compound & space group & case & functional & theoretical minimum direct band gap [eV] & experimental value \\
\hline
PtTe2 & C2/m & 2D slab, 1-layer & HSE06+D3(BJ) & 1.534 & PtTe2 (1T monolayer, P-3m1): band gap = 0.51 eV (monolayer, film, scanning tunneling spectroscopy) \\
RbBS3 & P21/c & (001) surface, 5.6 Å film & HSE06 & 3.294 & - \\
ordered Cs0.5Rb0.5BrF(110) surface & I4mm & t_film = 11.8 Å & HISS & 4.666 & - \\
Na2LiRhH6(110) surface & Fm-3m & t_film = 5.1 Å & LAK & 3.458 & - \\
BiSb2GaSe6 & Cm & sheet, 2 layers & HSEsol+SOC & 1.016 & - \\
H3OBr & R3m & 2D slab, 2 monolayers & HSEsol & 5.905 & - \\
HgP2 & P43212 & (001) surface, 19.6 Å film & TM & 1.511 & - \\
Cs2In2As2O & C2/m & - & HSEsol & 1.562 & - \\
fergusonite LuNbO4 & C2/c & (110) surface, 14.0 Å film & HSE06 & 5.168 & - \\
orthorhombic AgInSe2(100) surface & - & t_film = 14.6 Å & rev-vdW-DF2 & 0.626 & bulk AgInSe2 (chalcopyrite, I-42d): band gap = 1.24 eV (300 K) \\
BaMgS2 & Pnma & - & HSE06 & 3.381 & - \\
Rb2LiRhH6(11-20) surface & P-3m1 & t_film = 8.9 Å & HISS & 4.147 & - \\
BeZnS2(100) surface & Pmn21 & t_film = 10.8 Å & HSE12s & 4.200 & - \\
Bi2SSeI2 & Pm & 2D slab, 2 monolayers & HSEsol & 2.428 & - \\
Pb3Se2Te & P-3m1 & - & HSE12s & 0.844 & - \\
Sr2SiO4(001) surface & Fddd & t_film = 12.9 Å & HSE06 & 5.048 & - \\